{"compound": "Heusler ZrPd2Al", "space_group": "Fm-3m", "system": "ε_biax = +2% in the (001) plane", "method": "EAM (force field)", "softest optical mode frequency at q = 0 (negative if unstable) [cm^-1]": 121.7}
{"compound": "Ni2AgCuIn2", "space_group": "P3m1", "system": "-1% biaxial strain in the (11-20) plane", "method": "SevenNet-l3i5 (machine-learned potential)", "remark": "without LO-TO splitting", "maximum zone-center phonon frequency (no LO-TO splitting) [cm^-1]": 195}
{"compound": "W2NiAl3", "space_group": "R-3m", "system": "-4.5% uniaxial strain along [0001], other dimensions held", "method": "EAM (force field)", "remark": "doubtful: it relaxed to a cell whose proportions differ from the given one's by over 8%", "softest optical mode frequency at q = 0 (negative if unstable) [cm^-1]": 52.83}
{"compound": "Sr2H3Br", "space_group": "P-3m1", "method": "DFT (r2SCAN)", "a [Å]": 4.164, "c-axis length [Å]": 7.223, "mass density [g/cm³]": 3.953, "nearest-neighbor distance averaged over all atoms [Å]": 2.601, "average distance from Sr to its 7 nearest neighbors [Å]": 2.580}
{"compound": "trititanium aluminide (Ti3Al)", "space_group": "Fmmm", "method": "PBEsol+SOC", "DOS within ~0.4 eV of E_F [states/eV per atom]": 1.117}
{"compound": "Sr2TiPtO6", "space_group": "I4/m", "method": "LAK", "remark": "doubtful: it includes the strain energy of another functional's geometry", "ΔE_f [eV per atom]": -2.65}
{"compound": "magnesium selenide (MgSe)", "space_group": "P4_2/mnm", "method": "hybrid DFT (HSE06)", "softest optical mode frequency at q = 0 (negative if unstable) [cm^-1]": 29.92}
{"compound": "Ta2WN3", "space_group": "Amm2", "method": "DFT (PBEsol)", "remark": "without LO-TO splitting", "maximum zone-center phonon frequency (no LO-TO splitting) [cm^-1]": 599}
{"compound": "CaAl2Si2-type BaCd2As2", "space_group": "P-3m1", "system": "at 2 GPa", "method": "LAK", "calculated minimum direct energy gap [eV]": 1.052, "expt.": "BaCd2As2 (P-3m1) at ambient pressure: band gap = 0.73 eV (powder, photoluminescence)"}
{"compound": "Mg4NiRh", "space_group": "Cmmm", "system": "ε_biax = -3% in the (010) plane", "method": "hybrid DFT (HSE06)", "DOS within ~0.2 eV of E_F [states/eV per atom]": 0.230, "strain energy per atom [meV/atom]": 13.34, "mean in-plane stress σ_∥ (positive = tensile) [GPa]": -4.567}
{"compound": "Hf3TiCN3", "space_group": "Pmm2", "method": "r2SCAN-L", "ΔE_f [eV per atom]": -1.71}
{"compound": "In3Al2P2As3", "space_group": "R3m", "method": "hybrid DFT (HSE06)", "calculated minimum direct energy gap [eV]": 1.400, "hole effective mass (harmonic mean over directions) [m0]": 0.194}
{"compound": "Pb2Ge3", "space_group": "Imma", "system": "constrained to the Sn2Ge3 lattice", "method": "DFT (r2SCAN)", "DOS within ~0.2 eV of E_F [states/eV per atom]": 0.155}
{"compound": "NaYBi2O6", "space_group": "R3", "system": "constrained to the NaScBi2O6 lattice", "method": "DFT (PBEsol)", "softest optical mode frequency at q = 0 (negative if unstable) [cm^-1]": 122.2}
{"compound": "Cd2HgZnS4", "space_group": "R3m", "method": "GW (G0W0@r2SCAN)", "calculated electronic band gap [eV]": 1.49}
{"compound": "indium(I) selenide (In2Se)", "space_group": "Cmcm", "system": "constrained to the In2Te lattice", "method": "DFT (r2SCAN)", "softest optical mode frequency at q = 0 (negative if unstable) [cm^-1]": -46.35}
{"compound": "Ca2Au2PSb", "space_group": "P3m1", "system": "at 4 GPa", "method": "WC", "volume per atom [Å3/atom]": 20.8}
{"compound": "Sc4Co", "space_group": "I4/m", "system": "ε_biax = -0.5% in the (100) plane", "method": "r2SCAN+rVV10", "DOS within ~0.2 eV of E_F [states/eV per atom]": 1.094}
{"compound": "HfIrAuSn", "space_group": "I-4m2", "method": "rSCAN", "DOS within ~0.2 eV of E_F [states/eV per atom]": 0.335, "average band velocity magnitude at E_F [10⁵ m/s]": 3.082}
{"compound": "HfAu4Al3", "space_group": "P4/mmm", "method": "DFT (LDA)", "volume per atom [Å3/atom]": 16.3}
{"compound": "cesium hexachloroantimonate (CsSbCl6)", "space_group": "R-3", "system": "ε_biax = -2.4% in the (0001) plane", "method": "DFT (PBEsol)", "softest optical mode frequency at q = 0 (negative if unstable) [cm^-1]": 42.47, "mean electronic dielectric constant ε_∞": 3.274, "polarization-averaged long-wavelength refractive index": 1.810, "birefringence Δn (n_e − n_o)": 0.022}
{"compound": "ZrNbGe2Sb2", "space_group": "P4mm", "system": "ε_biax = -2% in the (001) plane", "method": "hybrid DFT (HSE06)", "softest optical mode frequency at q = 0 (negative if unstable) [cm^-1]": 110.2}
{"compound": "RhCu7", "space_group": "Fm-3m", "method": "DFT (LDA)", "DOS within ~0.2 eV of E_F [states/eV per atom]": 0.474}
{"compound": "BePbSb2", "space_group": "I-42d", "system": "-1% biaxial strain in the (100) plane", "method": "r2SCAN-L", "volume per atom [Å3/atom]": 29.2}